{"compound": "CsTl(NO3)2", "space_group": "R3m", "method": "r2SCAN", "ion-clamped dielectric constant (r²SCAN)": 2.55}
{"compound": "LaZnPO", "space_group": "R-3m", "method": "r2SCAN", "calculated density [g/cc]": 5.64, "E_hull (compound itself excluded from the hull) [meV atom⁻¹]": -110, "E_coh [eV atom⁻¹]": 5.00}
{"compound": "MnTiO3", "space_group": "Pnma", "measured": "MnTiO3 (R-3): volume 10.89 Å³/atom (diffraction)", "method": "r2SCAN+U", "cell volume per atom [A^3/atom]": 10}
{"compound": "ScAs2P3", "space_group": "P21/m", "system": "gap: G0W0, wavelength: 1064, thickness: 500", "method": "r2SCAN with independent particles and G0W0's gap", "difference in optical absorption threshold between polarizations [eV]": 0.32, "theoretical maximum solar cell efficiency for a film 500 nm thick [%]": 10.2, "IPA optical dielectric constant": 14.79}
{"compound": "TlHCO2", "space_group": "C2/c", "method": "r2SCAN", "remark": "without LO-TO splitting", "highest-frequency Γ mode without LO–TO splitting [cm^-1]": 2858}
{"compound": "double perovskite Ba2CaMoO6", "method": "HSE06", "total magnetic moment per atom [μB/atom]": 0.0}
{"compound": "Ca3In10Sb2Te", "space_group": "P4/mmm", "method": "r2SCAN", "hyperbolic window width ΔE [eV]": 0.00, "chroma C*": 1, "color coordinate L*": 90, "CIELAB a*": 0.00, "CIELAB b*": 1, "plasma energy (minimum over polarisation directions) [eV]": 1.89}
{"compound": "PbZrS3", "space_group": "Pnma", "system": "gap: HSE06, wavelength: 589, thickness: 500", "method": "r2SCAN with independent particles and HSE06's gap, at long wavelengths", "static refractive index in the independent-particle approximation": 3.17, "zero-frequency birefringence at the independent-particle level": 0.025}
{"compound": "Sr2BiInO6", "space_group": "R-3", "method": "rev-vdW-DF2", "E_form [eV atom⁻¹]": -2.1}
{"compound": "α-GaO(OH)", "space_group": "Pnma", "measured": "formation enthalpy -705.1 kJ/mol, or -1.827 eV/atom (powder, from solubility measurements and heat-capacity entropy)", "method": "r2SCAN", "E_form [eV atom⁻¹]": -1.7}
{"compound": "NaRhSeS", "space_group": "P3m1", "system": "temperature: 300", "method": "PBEsol", "largest eigenvalue of the κ_l tensor at 300 K (Peierls–Boltzmann equation, DFT-PBEsol) [W/(m K)]": 12.02, "smallest principal value of the PBEsol lattice thermal conductivity tensor at 300 K [W/(m K)]": 1.83, "PBEsol lattice thermal conductivity anisotropy κ_max/κ_min at 300 K": 6.6, "average lattice thermal conductivity of the isotopically pure crystal at 300 K (BTE, PBEsol) [W/(m K)]": 8.76, "average fractional linewidth Γ/ω at T = 300 K from the phonon BTE with PBEsol force constants [%]": 1.4, "PBEsol BTE phonon MFP at 50% thermal conductivity accumulation at 300 K [nm]": 36.1}
{"compound": "BN", "space_group": "F-43m", "measured": "formation enthalpy -266.8 kJ/mol (cubic (c-BN), 298 K, fluorine combustion calorimetry)", "method": "r2SCAN", "E_form [eV atom⁻¹]": -1.3}
{"compound": "Na5H3O", "space_group": "Cm", "method": "rev-vdW-DF2", "cell volume per atom [A^3/atom]": 17}
{"compound": "CsAsO2", "space_group": "Cc", "method": "r2SCAN+rVV10", "principal component of the electric field gradient at the arsenic nucleus [10²¹ V/m²]": -33.03, "EFG asymmetry parameter η at As": 0.39, "⁷⁵As nuclear quadrupole resonance (NQR) frequency [MHz]": 127.4, "⁷⁵As quadrupole coupling constant [MHz]": 248.4}
{"compound": "SnGeSe2", "space_group": "R-3m", "method": "r2SCAN+rVV10", "total magnetic moment per atom [μB/atom]": 0.0}
{"compound": "AgScS2", "space_group": "Fd-3m", "method": "r2SCAN", "E_form [eV atom⁻¹]": -1.4}